{"formula": "CdHgSe2Te4Zn4", "sg": "C222, #21", "case": "SL with (m, n) = (2, 2)", "xc": "r²SCAN", "average volume per atom [Å3/atom]": 26}
{"formula": "B1 ClK", "xc": "SCAN+rVV10", "average volume per atom [Å3/atom]": 30, "experiment": "volume 31.08 Å³/atom (298 K, diffraction)"}
{"formula": "InNb2PdV2", "sg": "Cmm2, #35", "case": "SL with (m, n) = (2, 2)", "xc": "PET-OMAD-S (machine-learned potential)", "bulk modulus B0 [GPa]": 158}
{"formula": "Zr2Ti2Mn3Rh", "sg": "P4mm", "case": "2 + 2 superlattice", "xc": "GGA-PBEsol", "average volume per atom [Å3/atom]": 15}
{"formula": "AgAsCuO2PTh2", "sg": "Pmm2, #25", "case": "SL with (m, n) = (1, 1)", "xc": "DFT-LDA", "reflectance R at λ = 589 nm [%]": 46.88, "refractive index at 589 nm": 4.460, "optical constant k at λ = 589 nm": 1.941, "refractive index at 193 nm": 2.109, "optical constant k at λ = 193 nm": 1.817}
{"formula": "AsMg2PSr", "sg": "Cmme, #67", "case": "SL with (m, n) = (2, 2)", "xc": "r²SCAN", "average volume per atom [Å3/atom]": 24}
{"formula": "BrC2ClLa2N4", "sg": "P-1, #2", "case": "SL with (m, n) = (2, 2)", "xc": "r²SCAN", "theoretical band gap Eg [eV]": 3.7}
{"formula": "BSe", "case": "2D form, parallel-stacked bilayer, Se on top of Se", "xc": "HSE06+D3", "valence band maximum below the vacuum level [eV]": 6.1}
{"formula": "SSeTi2", "sg": "P-6m2, #187", "case": "SL with (m, n) = (2, 2)", "xc": "TM", "density of states within about 0.4 eV of the Fermi energy [states/eV per atom]": 0.308}
{"formula": "Cd2In2BiSbSe2", "sg": "Pm", "case": "2 + 2 superlattice", "xc": "r²SCAN", "ΔHf [eV per atom]": -0.4}
{"formula": "I2Pb3S2", "sg": "C2/m, #12", "xc": "GGA-PBEsol", "average volume per atom [Å3/atom]": 34}
{"formula": "CuIrAl4", "sg": "P4/mmm", "case": "1 + 1 superlattice", "xc": "HSE12s", "theoretical band gap Eg [eV]": 0.0}